First-principles data

[DFT-r2SCAN] Hf₂C (P4₂/mnm, no. 136): average volume per atom = 16.3 Å3/atom
[DFT-HSE06] Cu₂CaO₄ (Pbcm, no. 57): theoretical band gap = 2.24 eV
[DFT-r2SCAN] CaCu5-type Co₅Th, (213̄1) surface plane: specific surface energy = 1.91 J/m^2
[DFT-r2SCAN] PdHfO4 (P2/c): theoretical band gap = 0.85 eV
[the study of a defect (r2SCAN+rVV10, against HSE06's band edges)] CaBa₂H₆ (Pnma, no. 62), Cs on the Ba site: impurity formation energy for a Fermi level at the center of the band gap = 1.84 eV
[DFT-PBEsol] Nb₆O (C2/m, no. 12): K0 = 204 GPa
[DFT-HSE06] PbCa₁₇O₁₈ (P4/mmm, no. 123): average volume per atom = 14.1 Å3/atom
[DFT-HSE06] ZrScBa₂O₅F (P4mm, no. 99): average volume per atom = 14.6 Å3/atom
[TASK] LaY2W2N7 (Cmc21): theoretical band gap = 1.95 eV
[DFT-r2SCAN] cerium nitride (CeN) (Fm3̄m, no. 225) (remark: the magnetic order is undecided): maximum on-site magnetic moment = 0.60 μ_B, magnetic polarization J = 0.25 T, absolute value of the spin polarization at EF = 66 %, energy change from FM to the most stable non-FM ordering = 3 meV per magnetic atom
[r2SCAN+rVV10] Ca4WSb4O13 (P4/m): ρ_calc = 4.61 g/cm^3, energy relative to the most stable decomposition products = 185 meV per atom, atomization energy per atom = 5.23 eV/atom
[HSE06, as a correction to r2SCAN] ZrHf₂O₆ (Pca2₁, no. 29), (100) surface plane, against: InP: HSE06 depth of the valence band maximum below the vacuum level = 8.72 eV, EA (HSE06) = 2.95 eV
[DFT-r2SCAN] Pb₄Au₃NiLa₄ (P4̄3m, no. 215): modulus of rigidity (G) = 26 GPa, Young modulus = 69 GPa
[DFT-r2SCAN] Ga₃Y₄Te (Cmcm, no. 63): weighted surface energy of the Wulff shape = 0.50 J/m^2, fractional area of the dominant set of symmetry-equivalent faces on the Wulff polyhedron = 65 %, ECS flatness = 3.8, elongation ratio of the Wulff shape = 1.07, Wulff shape sphericity Ψ = 0.67, 5 nm particle formation energy = -0.835 eV/atom
[r2SCAN+rVV10] Al₅Ag₃S₉ (C2, no. 5), (001) surface plane: valence band maximum below the vacuum level = 6.10 eV
[DFT-r2SCAN] Na4HgTe2 (P4/mmm), (112) surface: specific surface energy = 0.27 J/m^2
[DD-RSH-CAM with spin-orbit coupling] monoclinic copper germanium sulfide (Cc, no. 9): theoretical band gap = 1.51 eV; vs experimental value: band gap 1.59 eV (exciton photoluminescence)
[DFT-r2SCAN] Ta₂NaN₃ (P6₃/mmc, no. 194), (0001) surface plane: specific surface energy = 1.20 J/m^2
[r2SCAN+U+rVV10] CuV2O6 (P-1): K0 = 82 GPa
[DFT-HSE06] CaGe₂O₅ (Pbca, no. 61): theoretical min. direct gap = 5.14 eV
[DFT-r2SCAN] Re₂AuPdN₄ (P3̄m1, no. 164): surface energy of the easiest face's energetically favored termination at the upper limit of the N chemical potential = 1.22 J/m^2, electron work function for the energetically most favorable surface orientation and termination in the nitrogen-rich limit = 7.42 eV
[DFT-r2SCAN] CaNi2Rh3 (P6/mmm): magnetic moment per atom = 0.00 Bohr magnetons per atom
[DFT-r2SCAN] OsMo₁₅W₁₆ (Immm, no. 71): magnetic moment per atom = 0.00 Bohr magnetons per atom
[DFT-r2SCAN] ordered Ge₀.₇₅Si₀.₂₅ (P3m1, no. 156), (112̄0) surface plane: specific surface energy = 1.12 J/m^2